{"formula": "ordered TiPtS₀.₅Se₃.₅", "sg": "P3m1", "xc": "PW91", "density of states within about 0.4 eV of the Fermi energy [states/eV per atom]": 0.295}
{"formula": "AuAg2", "sg": "Fm-3m", "xc": "GGA-PBEsol", "theoretical band gap Eg [eV]": 0.0}
{"formula": "ordered Hf₀.₂₅Zr₀.₇₅S₂", "sg": "R3̄m", "xc": "MACE-MPA-0 (machine-learned potential)", "VRH shear modulus G [GPa]": 58.42, "VRH Young's modulus [GPa]": 142.2, "C11 [GPa]": 270.5, "C12 [GPa]": 48.71, "C13 [GPa]": 7.78, "C33 [GPa]": 138.3}
{"formula": "TiMo₂WTe₈", "sg": "Pmm2", "case": "+3% biaxial strain in the (010) plane", "xc": "GGA-PBE", "theoretical band gap Eg [eV]": 0.0}
{"formula": "α-Si3N4", "sg": "P31c", "case": "-2.25% biaxial strain in the (0001) plane, other dimensions held", "experiment": "unstrained Si3N4 (P31c): optical gap = 5.6 eV (powder, diffuse reflectance edge)", "xc": "GFN1-xTB (tight binding)", "theoretical smallest valence-to-conduction band gap at the same k-point [eV]": 5.160}
{"formula": "PbSi4C5", "sg": "R3m", "case": "on the lattice of GeSi4C5", "xc": "GFN1-xTB (tight binding)", "theoretical band gap Eg [eV]": 1.8}
{"formula": "ordered W₀.₅Mo₀.₅SSe", "sg": "P6̄m2", "case": "at 8 GPa", "xc": "GFN1-xTB (tight binding)", "lowest zone-centre optic mode frequency (negative when imaginary) [cm-1]": 50.12}
{"formula": "CoNiSi₂", "sg": "P4/mmm", "case": "-3.6% biaxial strain in the (100) plane, other dimensions held", "xc": "DFT-LDA", "density of states within about 0.2 eV of the Fermi energy [states/eV per atom]": 0.442, "strain energy Es [meV atom⁻¹]": 44.18, "half-trace of the in-plane stress tensor (compression negative) [GPa]": -20.64}
{"formula": "vacancy-ordered double perovskite cesium hexachlorotellurate", "case": "+2% biaxial strain in the (001) plane, other dimensions held", "xc": "GGA-PBEsol", "lowest zone-centre optic mode frequency (negative when imaginary) [cm-1]": 32.12, "average high-frequency dielectric constant": 3.253, "mean long-wavelength refractive index": 1.804, "optical anisotropy Δn (ne − no)": 0.000}
{"formula": "Co₃PtSi₄", "sg": "R3", "xc": "SevenNet-l3i5 (machine-learned potential)", "bulk modulus [GPa]": 228}
{"formula": "BaNiSTe", "sg": "Pmm2", "xc": "GGA-PBEsol", "density of states within about 0.2 eV of the Fermi energy [states/eV per atom]": 0.593}
{"formula": "PbZnI4", "sg": "P3m1", "case": "on the lattice of PbCdI4", "xc": "PBE0@PBE", "theoretical band gap Eg [eV]": 2.9}
{"formula": "TiTaRuCo", "sg": "P4mm", "case": "+2% biaxial strain in the (110) plane", "xc": "MACE-MPA-0 (machine-learned potential)", "strain energy Es [meV atom⁻¹]": 8.101, "half-trace of the in-plane stress tensor (compression negative) [GPa]": 4.368}
{"formula": "Sn2Ge2STe3", "sg": "Cm", "case": "-1% biaxial strain in the (010) plane", "xc": "GGA-PBE", "strain energy Es [meV atom⁻¹]": 1.333, "half-trace of the in-plane stress tensor (compression negative) [GPa]": -0.704}
{"formula": "elemental iron (Fe)", "sg": "Fm3̄m", "experiment": "Fe (Im-3m): Poisson's ratio = 0.288 (polycrystal, 300 K, Voigt-Reuss-Hill average of single-crystal data), longitudinal speed of sound = 6.064 km/s (298 K), transverse speed of sound = 3200 m/s; Fe (α (bcc), Im-3m): Debye temperature = 470 K (ferromagnetic)", "xc": "GGA-PBEsol", "remark": "doubtful", "C44 [GPa]": 270.1, "Poisson's ratio (Hill)": 0.249, "longitudinal wave speed cL in a polycrystal [km/s]": 7.862, "vt (polycrystal) [km/s]": 4.542, "elastic Debye temperature θD [K]": 696.9}
{"formula": "InGa₂As₃", "sg": "Imm2", "xc": "GGA-PBEsol", "lowest zone-centre optic mode frequency (negative when imaginary) [cm-1]": 58.09}
{"formula": "ordered Hf₀.₅Ti₀.₅S₂", "sg": "P3̄m1", "case": "+2.4% uniaxial strain along [0001]", "xc": "PET-MAD-S 1.6+D3(BJ) (machine-learned potential)", "volume per atom [Å^3/atom]": 21}
{"formula": "InAlO₃", "sg": "R3c", "xc": "GGA-PBE", "bulk modulus [GPa]": 167}
{"formula": "TiMoCo6", "sg": "P-6m2", "case": "-2.4% biaxial strain in the (0001) plane", "xc": "MACE-MPA-0 (machine-learned potential)", "strain energy Es [meV atom⁻¹]": 17.76, "half-trace of the in-plane stress tensor (compression negative) [GPa]": -10.55}
{"formula": "HfSn₂SiO₈", "sg": "Cmmm", "case": "+1.5% biaxial strain in the (001) plane", "xc": "GGA-PBEsol", "distance from Sn to its farthest first-shell neighbor [Å]": 2.111, "strain perpendicular to the (001) plane [%]": -0.884}
{"formula": "ScInGa₂S₆", "sg": "P3̄m1", "xc": "SevenNet-l3i5 (machine-learned potential)", "VRH shear modulus G [GPa]": 21.64, "VRH Young's modulus [GPa]": 59.19, "C11 [GPa]": 95.50, "C12 [GPa]": 65.00, "C13 [GPa]": 63.47, "C33 [GPa]": 95.11}
{"formula": "TlRbH₂", "sg": "P4/mmm", "xc": "vdW-DF-C09", "formation enthalpy [eV/atom]": 0.0}
{"formula": "ordered K₀.₅Na₀.₅H₂N", "sg": "Pm", "case": "at 1.5 GPa", "xc": "DFT-LDA", "remark": "doubtful", "hole eff. mass (directional harmonic avg.) [m0]": 1.052}
{"formula": "ThOs2Si2", "sg": "I4/mmm", "case": "+3% uniaxial strain along [001]", "xc": "GGA-PBEsol", "density of states within about 0.2 eV of the Fermi energy [states/eV per atom]": 0.547, "strain energy Es [meV atom⁻¹]": 9.581, "stress along the uniaxial loading direction (positive for tension) [GPa]": 5.659}